Calculated properties

formula & symmetry & case & method & remark & calculated minimum direct band gap [eV] & expt. \\
\hline
AlSi2NbO8 & I-4m2 & - & HSEsol & - & 5.176 & - \\
Bi1 Sb2 Se3 & P3m1 & - & r²SCAN+rVV10 & doubtful: the gap is so narrow that the bands may be crossed or inverted & 0.208 & - \\
Pt1 Se8 Sn1 Zr2 & - & nanosheet & HSE & - & 0.947 & - \\
ordered Mo$_{0.5}$W$_{0.5}$Se$_2$ & P-3m1 & - & GFN1-xTB (tight binding) & doubtful: it relaxed to a cell whose proportions differ from the given one's by over 8% & 1.228 & Mo0.5W0.5Se2 (alloy, P63/mmc): smallest direct gap = 1.56 eV (optical absorption at room temperature) \\
Cd1 Te1 & - & [001] axis strained uniaxially by -1% & GGA-PBE & - & 0.620 & unstrained Cd1 Te1 (F-43m): band gap = 1.44 eV \\
S2 W1 & P6$_3$/mmc & - & r²SCAN+D3(BJ)-ATM & - & 1.891 & smallest direct gap = 2.0 eV (300 K, A exciton transition energy, exciton binding not added) \\
O4 Te1 Zr1 & Cmmm & - & mBJ & - & 2.358 & - \\
C1 Hf1 Li4 O6 & C2 & - & GGA-PBEsol & - & 4.332 & - \\
Pb4 S1 Sn1 Te4 & R3m & - & revTPSS & - & 0.565 & - \\
cubic perovskite KTaO$_3$ & - & +1.6% biaxial (001) strain at constant perpendicular cell length & PBE0@PBE & - & 5.106 & unstrained KTaO3 (Pm-3m): smallest direct gap = 4.35 eV (single crystal, spectroscopic ellipsometry) \\
Ba2 Bi1 Nb1 O6 & Pmm2 & - & LDA & - & 2.183 & Ba2 Bi1 Nb1 O6 (double perovskite, R-3): smallest direct gap = 3.24 eV (film, UV-vis transmission and reflection) \\
cubic double perovskite Ba$_2$YNbO$_6$ & - & (111) plane strained biaxially by +1% & LDA & - & 2.914 & unstrained Ba2YNbO6 (Fm-3m): band gap = 3.8 eV (powder, diffuse reflectance) \\